Simulation summary

| compound | symmetry | method | remark | highest phonon wavenumber at q = 0 (without LO–TO splitting) [1/cm] | measured |
|---|---|---|---|---|---|
| Mg3Zn2Se2Te3 | R3m | PET-OMat-S (machine-learned potential) | without LO-TO splitting | 307 | - |
| Tl6WO12 | R-3, no. 148 | GGA-PBEsol | without LO-TO splitting | 778 | - |
| CsTe | Pbam, no. 55 | GGA-PBEsol | without LO-TO splitting | 170 | - |
| silicon(IV) oxide | I-4, no. 82 | r²SCAN | without LO-TO splitting | 1191 | SiO2 (rutile (stishovite), P42/mnm): highest zone-centre phonon = 967 cm⁻¹ (Raman scattering) |